Computed values

Al2Fe3Si3 in #2 was studied in r2SCAN meta-GGA, where its volume equals 12.0 Å³ per atom. In the lab, it shows a volume of 12.54 Å³/atom (293 K, diffraction).

chalcopyrite ZnGeP2 in I-42d (temperature: 300, bands: hse06, carriers: holes, doping: 19) was studied in AMSET (r2SCAN's bands fitted to HSE06's, with spin-orbit coupling), where its Seebeck coefficient with 10¹⁹ holes per cm³ at 300 K by AMSET equals 270 μV/K.

Within strained cells' levels (r2SCAN, without spin-orbit coupling), BaPo in #225 is found to have an electrons' deformation potential of 3.2 eV.

CdO5Zn4 in #119 was studied in r2SCAN meta-GGA, where its shear modulus equals 33 GPa and its Young's modulus equals 91 GPa.

Within isotropic Eliashberg theory in r2SCAN, Al8BC5 in R-3m is found to have a superconducting temperature by isotropic Eliashberg theory of 0.0 K.

CuGeAsS in Pmn21 (temperature: 300) was studied in HSE06 hybrid DFT, where its lattice thermal conductivity along c at 300 K by the Boltzmann equation in HSE06 equals 8.26 W/(m K).

Within r2SCAN meta-GGA, AlGdO3 perovskite in #62 is found to have a density of 7.44 g/cm³, an energy above competing phases of -19 meV/atom and a cohesive energy of 6.81 eV/atom. In the lab, it shows a density of 7.4 g/cm³ (perovskite, theoretical full density).

Within r2SCAN+rVV10, Y4TeS2 in R-3m is found to have a bulk modulus of 71 GPa.